First-principles data

Q: What does BLYP give for Bi5Ga6Sb (Cm) (-4.5% [010] uniaxial strain)?
A: The volume per atom is 34.9 Å³/atom.

Q: What does revPBE give for RuCu intermetallic (P4/mmm)?
A: The volume per atom is 13.4 Å³/atom.

Task: estimate the SevenNet-l3i5 (machine-learned potential) result for F6RbSb (R-3).
Answer: volume per atom 17.8 Å³/atom

Q: What does GFN1-xTB (tight binding) give for RePt9 intermetallic (P-6m2) (external pressure of 6 GPa) (remark: doubtful: it relaxed to a cell whose proportions differ from the given one's by over 8%)?
A: The volume per atom is 16.8 Å³/atom.

Task: estimate the DFT (r2SCAN) result for InAl5N6 (Cm) (-1.2% biaxial strain in the (100) plane).
Answer: volume per atom 11.0 Å³/atom

Q: What does MACE-MPA-0 (machine-learned potential) give for CoPt7Ni6 intermetallic (C2/m) (+0.5% [001] uniaxial strain)?
A: The volume per atom is 13.4 Å³/atom.

Q: What does GFN1-xTB (tight binding) give for MoNbS2Se2 (P-6m2) (-1.5% (0001) biaxial strain)?
A: The volume per atom is 17.1 Å³/atom.

Q: What does DFT-PBE give for KLuSeTe (Pmm2)?
A: The volume per atom is 42.6 Å³/atom.

Q: What does PBE+D3(BJ) give for TaMo3S6Se2 (Pm) (+1% biaxial strain in the (001) plane)?
A: The volume per atom is 18.6 Å³/atom.

Q: What does MACE-MPA-0 (machine-learned potential) give for Rb3K3Ag2O2 (P4mm)?
A: The volume per atom is 32.9 Å³/atom.

Task: estimate the DFT-PBEsol result for As5GaSb4 (Cm).
Answer: volume per atom 29.3 Å³/atom

Task: estimate the DFT (r2SCAN) result for Pd (Fm-3m).
Answer: volume per atom 15.1 Å³/atom
Measurements on Pd (Fm-3m) find a volume of 14.75 Å³/atom (diffraction).